First-principles data

ZnVO3 (Cmcm), (010) surface, 5.1 Å film by PBEsol => ionization energy 4.9 eV
RbTlS5 (Cm), Cl atom occupying a S lattice site (Cl_S) (site 3 of 3), 1 in every 20 substituted by PBEsol => net spin moment of the cell 1 μB, largest spin moment on one atom 0.161 μB
CaSnO3 (R-3), Sr substituting for Ca, 1 in 6 by SCAN (remark: doubtful: it includes the strain energy of another functional's geometry) => substitution energy 0.4 eV
ScZr2Zn3 (P4/mmm) by PET-MAD-S 1.6 (machine-learned potential) => elastic constant C44 48.67 GPa, Poisson's ratio (Hill average) 0.369, longitudinal speed of sound in a polycrystal 4.482 km/s, transverse speed of sound in a polycrystal 2.044 km/s, elastic Debye temperature 259.8 K
Ti4TaNb3Ru8 (R-3m) by r²SCAN+rVV10 => density of states within about 0.4 eV of the Fermi level 1.076 states/eV per atom
Sn3GeSi9C (Cm) by HSE06 => formation energy 0.2 eV/atom
PdPt2NiGe2 (P3m1) by r2SCAN => lattice constant a 4.005 Å, lattice constant c 6.501 Å, density 12.88 g/cm³, mean distance to the nearest neighbour 2.451 Å, shortest distance between two atoms 2.385 Å
TaSn3S6Se2 (Pm) by r²SCAN+D3(BJ) => formation energy -0.7 eV/atom
Ag2Cu3In (Cm), (010) surface plane, 7.6 Å thin film by LDA (remark: doubtful) => density of states within about 0.2 eV of the Fermi level 0.378 states/eV per atom
TaW2Mo, (010) thin film, thickness: approx. 11 Å, indexing: ordered cell, substitution: Nb for outermost Mo by MS-PBEl => work function 4.6 eV
PuNiC2 (Amm2), (010) surface plane, 9.0 Å thin film by HSE06 (remark: doubtful: it includes the strain energy of another functional's geometry) => surface energy 1.9 J/m2
PtAg3 (Pm-3m), Sc atom occupying an Ag lattice site (Sc_Ag), 1 in every 24 substituted by HSE06 => density of states within about 0.4 eV of the Fermi level 0.213 states/eV per atom
beta-Mn3Al9Si by SOGGA11 (remark: doubtful: the moment doesn't fit the electron count, so bands are partly filled on this k-mesh) => largest spin moment on one atom 0.921 μB
Y3In2N5 (Immm) by PBEsol => formation energy -1.0 eV/atom
NiBi4 (P4/nbm) by r2SCAN (remark: doubtful) => density of states within about 0.2 eV of the Fermi level 0.462 states/eV per atom
Ta7In (Cmmm), Hg substituting for In, 25% Hg by r2SCAN => density of states within about 0.4 eV of the Fermi level 0.791 states/eV per atom
Co2Al5 (P6_3/mmc) by HSE06 (remark: doubtful: the average over energy may be far from the value at the Fermi level itself, and can even change the other way) => density of states within about 0.4 eV of the Fermi level 0.150 states/eV per atom
Ca2Pd3Si (R-3m), neutral Pd vacancy (V_Pd), 24-atom supercell, referenced to the pure elements by MS0 (remark: doubtful: it includes the strain energy of another functional's geometry) => formation energy 2.1 eV
Mg7TiH16 (Fm-3m), neutral Ti interstitial (Ti_i), periodic cell with 24 atoms by r2SCAN (remark: doubtful) => spin polarisation near the Fermi level 16.10 %
IrRhZn4Si2 (P-6m2) by PBEsol => volume 14 Å³/atom
Ag3Cu4 (Cm) by r2SCAN => formation energy 0.1 eV/atom
Sc2Ag3Ga2 (Cmmm), (100) surface plane, 10.3 Å thin film by PBEsol (remark: doubtful: the differences between the cells may be largely numerical noise or rounding) => work function 3.9 eV
Au8Ag2InGa (C2/m) by HSE06 => formation energy -0.1 eV/atom
Y4Zn3Al (R-3m), (10-10) surface plane, 7.2 Å thin film by HSEsol => work function 3.4 eV
IrCu (C2/m), (100) surface, 10.7 Å film by vdW-DF => work function 5.2 eV
In7Sn2 (P-31m), Si atom occupying a Sn lattice site (Si_Sn), 1 in every 6 substituted by r2SCAN => density of states within about 0.4 eV of the Fermi level 0.453 states/eV per atom
Yb2H2BrCl (P4mm) by r2SCAN => volume 18 Å³/atom
RbBeF3 (P2_12_12_1), neutral interstitial H (H_i), periodic cell with 40 atoms by r2SCAN (remark: doubtful: two programs disagree under PBEsol) => largest spin moment on one atom 0.803 μB
La6RuTe5 (C2/m), (100) surface, 11.0 Å film by SCAN+rVV10 => work function 2.9 eV
MgAu6Zn5 (Immm) by r²SCAN+SOC => density of states within about 0.4 eV of the Fermi level 0.225 states/eV per atom
LaRhIn (P-62m), (10-10) surface, 19.6 Å film by r2SCAN => surface energy 1.1 J/m2
cubic boron arsenide (F-43m) by PBEsol => volume 14 Å³/atom; vs observed: volume 13.63 Å³/atom (diffraction)